We ran LDA on TeSeO6 [P6/mmm] and found that its volume is 13 Å³ per atom.
When ordered BaZr0.5Ti0.5O3 [P4/mmm] (16 GPa) is calculated with rigid-ion Morse (force field), the volume is 13 Å³ per atom.
When NbV2IrO8 [C2/m] is calculated with PET-OMat-S (machine-learned potential), the volume is 11 Å³ per atom.
When Ga4P2SbAs [Cm] is calculated with PBEsol, the volume is 23 Å³ per atom.
When Cu3S4 [Fd-3m] is calculated with LDA, the volume is 16 Å³ per atom.
When wurtzite GaN [P63mc] is calculated with PBEsol, the volume is 12 Å³ per atom. In the lab, it shows a volume of 11.52 Å³/atom (diffraction).
When ScAlO3 [R3c] (at 5 GPa) is calculated with rigid-ion Morse (force field), the volume is 10 Å³ per atom. In the lab, ScAlO3 (Pnma) at ambient pressure shows a volume of 9.30 Å³/atom (diffraction).
We ran r²SCAN+rVV10 on AlB2N3 [C2/m] (at 1.5 GPa) and found that its volume is 10 Å³ per atom.
We ran CHGNet 0.3.0 (machine-learned potential) on BaZnO2 (barium zincate) [P3m1] (0.5 GPa) and found that its volume is 19 Å³ per atom. When BaZnO2 (P3121) at ambient pressure is measured, the volume is 17.00 Å³/atom (diffraction).
We ran PET-MAD-S 1.6 (machine-learned potential) on LuAlO3 (LuAP) [R3c] and found that its volume is 10 Å³ per atom.
We ran rev-vdW-DF2 on TlAgAsCl [P3m1] (2 GPa) and found that its volume is 28 Å³ per atom.
When GaInO3 [Cm] (biaxial ε∥ = -3%, (100) plane) is calculated with MACE-MPA-0 (machine-learned potential), the volume is 12 Å³ per atom. Experiment gives unstrained GaInO3 (P63/mmc) a volume of 11.42 Å³/atom (diffraction).